DFT results

formula; symmetry; case; functional; result; lab value
Ti3Nb2CN4; Cm; neutral N vacancy (site 4 of 4), 30-atom cell, from the pure elements; PET-OMat-S (machine-learned potential); defect formation energy 2.25 eV; -
ditantalum silicide; I4/mcm; (101) facet, 5.9 Å slab; r²SCAN; density of states within about 0.2 eV of the Fermi level 0.813 states/eV per atom; -
SnCdSeTe; R3m; neutral Va_{Te}, periodic cell with 28 atoms; r²SCAN; density of states within about 0.4 eV of the Fermi level 0.138 states/eV per atom; -
W; Im-3m; (311) surface, 3.8 Å film; PBE; work function 4.04 eV; work function 4.46 eV ((311) face)
Cd2Al4Se5S3; Cm; -; PET-MAD-S 1.6 (machine-learned potential); "transverse speed of sound in a polycrystal 2.599 km/s; elastic Debye temperature 311.7 K"; -
rhodium; -; (111) facet, 4.4 Å slab; PBEsol; work function 5.28 eV; work function 5.46 eV (single crystal, (111) face, recommended value from a review of measurements)
PtCoGeSi; P4mm; -; PBEsol; energy of formation -0.37 eV/atom; -
IrCoGeSi; P2_1; -; PBE; volume 13.3 Å³/atom; -